Calculated properties

Calculations on Sc2TeSe (space group P-6m2) (+4.5% [0001] uniaxial strain) with DFT (r2SCAN) yield a mean transverse strain of -1.774 %.

With hybrid DFT (HSE06), we obtain for Al4PAsSb2 (space group Cm) a theoretical band gap of 1.14 eV.

Calculations on AlZnRhIr (space group F-43m) ((110) in-plane biaxial strain of -2.4%) with DFT (LDA) (remark: without LO-TO splitting) yield a highest zone-center phonon frequency of 374 cm⁻¹.

With PET-OMat-S (machine-learned potential), we obtain for La3MgN (space group P4/mmm) a shear modulus (Hill average) of 21.47 GPa, a Young's modulus (Hill average) of 52.57 GPa, an elastic constant C11 of 60.67 GPa, an elastic constant C12 of 26.38 GPa, an elastic constant C13 of 21.36 GPa and an elastic constant C33 of 37.10 GPa.

Calculations on InAu6 (space group P4/mmm) with SOGGA yield a volume of 18.5 Å³ per atom.

Calculations on AgMn2InTe4 (space group I-42m) (+1.5% biaxial strain in the (001) plane) with DFT (PBEsol) yield a net magnetic moment of 0.00 μB per atom.

Calculations on AlScN2 (space group Cmmm) with hybrid DFT (HSE06) yield a theoretical band gap of 2.01 eV.

With DFT (LDA), we obtain for Ta2Zr2SiGe (space group Imma) (remark: doubtful: it includes the strain energy of another functional's geometry) a formation energy of -0.71 eV per atom.

Calculations on MoNbAs2 (space group P3m1) with DFT (PBEsol) yield a resistivity at 300 K of 42.1 μΩ cm.

With PET-OMAD-S (machine-learned potential), we obtain for Zn2MgSe3 (space group Imm2) a bulk modulus of 56 GPa.

Calculations on Ba2SnTe3 (space group P-3m1) with PET-OMat-S (machine-learned potential) yield a bulk modulus of 31 GPa.

With DFT (PBEsol), we obtain for Ca3AlN3 (space group P4/mmm) (+1% uniaxial strain along [001]) a density of states within about 0.2 eV of the Fermi level of 0.375 states/eV per atom, an energy relative to the unstrained cell of 0.589 meV/atom and a uniaxial stress, positive in tension of 1.158 GPa.

Calculations on PtMn3 (space group Pm-3m) with hybrid DFT (HSE06) yield a net magnetic moment of 3.32 μB per atom.

With DFT (r2SCAN), we obtain for Mn3Co4Ge2 (space group P-3m1) a formation energy of -0.21 eV per atom.

With r2SCAN+rVV10, we obtain for V2Sr3O6 (space group I4/mmm) a density of states within about 0.4 eV of the Fermi level of 0.365 states/eV per atom, a spin polarisation near the Fermi level of 80.22 % and a largest spin moment on one atom of 1.415 μB.

Calculations on Ag2HgSiS4 (space group I-42m) with DFT (LDA) (remark: doubtful: the gap is so narrow that the bands may be inverted) yield a hole mass (harmonic mean over directions) of 1.062 m_e.

With DFT (PBEsol), we obtain for hcp Co (space group P63/mmc) (+1% uniaxial strain along [1-100]) a volume of 10.4 Å³ per atom. Experiment gives unstrained Co (P63/mmc) a volume of 11.07 Å³/atom (diffraction).

With MACE-MPA-0 (machine-learned potential), we obtain for MgHg4S4Se (space group R3m) a shear modulus (Hill average) of 15.62 GPa, a Young's modulus (Hill average) of 42.24 GPa, an elastic constant C11 of 75.70 GPa, an elastic constant C12 of 37.20 GPa, an elastic constant C13 of 30.78 GPa and an elastic constant C33 of 79.45 GPa.

Calculations on Pt2PdFe (space group P4/mmm) with DFT (PBEsol) yield a bulk modulus of 237 GPa.

With DFT (PBEsol), we obtain for ScHf2Pt3 (space group P4/mmm) a theoretical band gap of 0.00 eV.

Calculations on InLa2N (space group P63/mmc) with vdW-DF2 yield a density of states within about 0.2 eV of the Fermi level of 1.183 states/eV per atom.

Calculations on Pd2Cu (space group P63/mmc) with TPSS yield a volume of 13.9 Å³ per atom.

Calculations on Al3P2As (space group Imm2) ((001) in-plane biaxial strain of +1.6%) with DD-r2SCANH yield a theoretical smallest direct gap of 2.535 eV.

With DFT (PBEsol), we obtain for GaCdSbSe (space group R3m) (using the CdGaAsSe cell parameters) a lowest optical phonon at the zone centre (negative if imaginary) of 22.94 cm⁻¹.